Calculated properties

formula; symmetry; case; theory; remark; result; expt.
YScInN3; I4mm; -; PBEsol; doubtful; total (electronic + ionic) dielectric constant 79.8; -
AlTi6SiC4; P-6m2, hexagonal; -; PW91; -; density of states N(E) averaged over approximately E_F ± 0.4 eV 0.322 states/eV per atom; -
HfWO5; Pm; -1.5% biaxial strain in the (100) plane; PBEsol; -; "strain energy per atom 4.911 meV per atom; direction-averaged in-plane stress σ_ip (positive for tension) -3.552 GPa"; -
MoTiCN; P3m1, trigonal; uniaxial [0001] strain of +1%; PBE; -; "density of states N(E) averaged over approximately E_F ± 0.2 eV 0.896 states/eV per atom; average v_F 2.575 10⁵ m/s; strain energy per atom 1.274 meV per atom; uniaxial stress (+ tensile, − compressive) 3.858 GPa"; -
wurtzite GaP; P63mc, hexagonal; uniaxial [11-20] strain of +0.5%; GFN1-xTB (tight binding); -; atomic volume 22.6 A^3/atom; unstrained GaP (F-43m): volume 20.24 Å³/atom (diffraction)
Mo4SSe7; Pm, monoclinic; uniaxial [100] strain of -2.4%; rev-vdW-DF2; -; computed electronic band gap 0.89 eV; -
Al2ScLaO6; R32, rhombohedral; -; PW91; -; electron band mass 2.09 m_0; -
In3AsSb2; I-4m2, tetragonal; -; LDA; doubtful; "C44 28.83 GPa; Poisson's ratio from the Hill-averaged bulk and shear moduli 0.312; empirically estimated Vickers hardness 3.255 GPa; polycrystalline longitudinal sound velocity 3.686 km s⁻¹; speed of sound (shear waves, polycrystal) 1.926 km s⁻¹; Debye temperature Θ_D from the average sound velocity 203.0 K"; -
Al2Co4NbTi; P4/mmm, tetragonal; -; PET-OMat-S (machine-learned potential); -; minimum optical phonon frequency ω_min at the Γ point (imaginary modes negative) 165.8 cm^-1; -
beta-ErH2; Fm-3m; -; r2SCAN; -; minimum optical phonon frequency ω_min at the Γ point (imaginary modes negative) 922.6 cm^-1; -
wurtzite ZnSe; P63mc, hexagonal; -; PBEsol; -; compression modulus 65 GPa; ZnSe (F-43m): bulk modulus 62.5 GPa
H4MgO2Cl2; C2/m; -; PBE; -; "calculated density 1.749 g/cm3; mean nearest-neighbour distance 1.375 angstrom; cell length a 8.183 angstrom; lattice parameter b 8.508 angstrom; c lattice constant 3.733 angstrom; cell angle beta (conventional cell) 106.4 °"; a = 7.389, b = 8.55, c = 3.649 Å (powder, on the paper's own axes)
willemite-II Si3N4; I-43d; +2.4% biaxial strain in the (111) plane; PET-OMAD-S (machine-learned potential); -; atomic volume 10.0 A^3/atom; unstrained Si3N4 (P63/m): volume 10.40 Å³/atom (295 K, diffraction)
VNbTaN3; P-6, hexagonal; (0001)-plane biaxial strain: -4.5%, cell clamped out of plane; revTPSS; doubtful: the k-mesh, or the interpolation on it, may be too coarse; density of states N(E) averaged over approximately E_F ± 0.2 eV 0.187 states/eV per atom; -
In3P2As; Imm2, orthorhombic; -; PBE+D2; -; computed electronic band gap 0.29 eV; -
AlScTe2H2; Pmm2, orthorhombic; 12 GPa; PBEsol; -; atomic volume 14.2 A^3/atom; -